First-principles data

Task: estimate the WC result for a two-dimensional (2D) nanosheet of LaYTe₆.
Answer: work function 5.17 eV

Task: estimate the GGA-PBE result for hcp Au (P63/mmc) (-0.5% biaxial strain in the (11-20) plane) (remark: doubtful).
Answer: density of states within about 0.2 eV of the Fermi level 0.316 states/eV per atom

Task: estimate the r²SCAN result for Zr₂AlC MAX phase (ε_[0001] = +0.5%, uniaxial).
Answer: lattice constant a 3.316 Å, lattice constant c 14.65 Å, density 5.271 g/cm³, mean distance to the nearest neighbour 2.489 Å, shortest distance from Zr to its first shell of neighbours 2.297 Å and longest distance from Zr to its first shell of neighbours 2.297 Å
Experiment gives unstrained Zr2AlC (P63/mmc) a = 3.323, c = 14.57 Å (powder XRD) and a density of 5.3 g/cm³ (theoretical density from lattice parameters).

Task: estimate the PET-MAD-S 1.6 (machine-learned potential) result for monoclinic BaSrGa₈ (C2/m).
Answer: shear modulus (Hill average) 29.60 GPa, Young's modulus (Hill average) 74.05 GPa, Poisson's ratio (Hill average) 0.251, longitudinal speed of sound in a polycrystal 3.842 km/s, transverse speed of sound in a polycrystal 2.216 km/s and elastic Debye temperature 263.1 K

Q: What does GGA-PBEsol give for MnNiSbI (P3m1)?
A: The density is 7.467 g/cm³, the mean distance to the nearest neighbour is 2.629 Å, the lattice constant a is 3.969 Å, the lattice constant c is 5.907 Å and the mean distance from the Mn site to its 8 nearest neighbours is 2.815 Å.

Task: estimate the rigid-ion Morse (force field) result for rhombohedral BaFe₂SnO₆ (R32).
Answer: volume 12.0 Å³/atom

Q: What does r²SCAN+D3(BJ)-ATM give for gamma-InSe (R3m)?
A: The calculated smallest direct gap is 0.839 eV.
Measurements on InSe (R3m) find a smallest direct gap of 1.35 eV (rhombohedral).

Q: What does GGA-PBEsol give for WCoGe2Si2 (P4/mmm) (remark: without LO-TO splitting)?
A: The highest zone-center phonon is 384 cm-1.

Task: estimate the GGA-PBEsol result for tetragonal Pb₂Hg₃S₅ (I-4m2).
Answer: lattice constant a 4.273 Å, lattice constant c 31.50 Å, density 6.794 g/cm³, mean distance to the nearest neighbour 2.633 Å, shortest distance from Hg to its first shell of neighbours 2.558 Å and longest distance from Hg to its first shell of neighbours 2.559 Å

Task: estimate the LAK result for Ti7C3N4 (I4mm) (at 1.5 GPa).
Answer: calculated band gap 0.00 eV

Task: estimate the HSE result for orthorhombic HgSO₄ (Pmn2₁).
Answer: calculated smallest direct gap 3.712 eV

Q: What does MEAM (force field) give for rock salt TiN ((001) in-plane biaxial strain of +1.5%, no out-of-plane cell relaxation) (remark: without LO-TO splitting)?
A: The highest zone-center phonon is 479 cm-1.

Task: estimate the GGA-PBEsol result for Ag2PdSn (F-43m) (on the lattice of Ag2NiSn).
Answer: density of states within about 0.2 eV of the Fermi level 0.307 states/eV per atom and mean Fermi velocity 10.86 10⁵ m/s

Task: estimate the PET-OMat-S (machine-learned potential) result for In3BP4 (P-43m).
Answer: formation energy -0.09 eV/atom

Task: estimate the GGA-PBE result for orthorhombic Cu₇Co (Pmmm).
Answer: formation energy 0.06 eV/atom

Task: estimate the PBEsol+U result for spinel CdCr2O4 (Fd-3m) (spins ferromagnetic).
Answer: magnetic moment 0.86 μB/atom

Task: estimate the SevenNet-0 (machine-learned potential) result for tetragonal CsSb₄F₁₃ (I-4).
Answer: formation energy -2.42 eV/atom

Q: What does GGA-PBEsol give for orthorhombic InAlAsSb (Pmm2)?
A: The bulk modulus is 55 GPa.

Task: estimate the PBE0 result for trigonal InGa₃Se₂S₂ (P3m1) ((0001) biaxial strain, ε = -2.25%).
Answer: calculated smallest direct gap 3.037 eV

Q: What does LDA give for cubic TaNbV₄ (F-43m)?
A: The density of states within about 0.2 eV of the Fermi level is 1.485 states/eV per atom.

Q: What does r²SCAN give for a two-dimensional (2D) nanosheet of In₆Se₅S (biaxially strained in plane by +2%)?
A: The ionization potential is 6.14 eV.

Q: What does PW91 give for wurtzite AlN (P63mc) (at 3 GPa) (remark: without LO-TO splitting)?
A: The highest zone-center phonon is 722 cm-1.
In experiments on AlN (F-43m), the highest zone-centre phonon is 646 cm⁻¹ (film, infrared spectroscopic ellipsometry).

Q: What does GGA-PBEsol give for rhombohedral ScZnInO₄ (R3m) ((0001) biaxial strain, ε = +1%)?
A: The static dielectric constant is 13.9.

Task: estimate the GGA-PBEsol result for a two-dimensional (2D) nanosheet of PtMoS₄.
Answer: density of states within about 0.2 eV of the Fermi level 0.783 states/eV per atom